First-principles data

[DFT-PBEsol] CaHfIrZn (F-43m): electronic DOS in a window of about ±0.4 eV centered on the Fermi energy = 0.555 states/eV per atom
[DFT-PBE] Ag2AlGaTe4 (I-4): E_form = -0.32 eV/atom
[DFT-PBEsol] L10 NiFe (P4/mmm), (110) surface, 3.5 Å film: surface energy per unit area = 2.68 J m⁻²
[PET-MAD-S 1.6 (machine-learned potential)] NaTl-type LiZn (Fd-3m): E_form = -0.22 eV/atom
[DFT-PBEsol] hexagonal FeGe (P6/mmm), (10-10) face, film thickness 15.6 Å: average nearest-neighbor distance = 2.418 Å, z_max − z_min of the slab's atomic positions = 13.94 Å, minimum distance between any two atoms = 2.390 Å
[DFT-PBE] TiO2 (Pnma), (0 0 1) face, film thickness 4.5 Å: computed minimum direct energy gap = 2.102 eV [observed: bulk TiO2 (anatase, I41/amd): smallest direct gap = 3.98 eV (experiment quoted from earlier work)]
[DFT-PBE] Ge2S3Se, Cl substituting for S (site 2 of 3) in a sheet, 1 in 18: substitution energy = -1.13 eV
[PET-OMat-S (machine-learned potential)] HfZr2Si3N8 (P1): incompressibility = 153 GPa
[DFT-PBEsol] ordered Hf0.75Zr0.25N (Pm-3m): a = 4.511 Å
[PBE+D3(BJ)] Hf2Zr2Se5Te3 (Pm): average layer-to-layer distance = 6.307 Å
[DFT-PBEsol] FeNiB2 (Amm2), (010) surface, 7.1 Å film: magnetization M = 0.28 μB per atom
[DFT-PBEsol] Mg3Zn2O5 (C2/m): computed maximum gap around the Fermi energy = 2.494 eV, computed HOMO-LUMO gap = 2.494 eV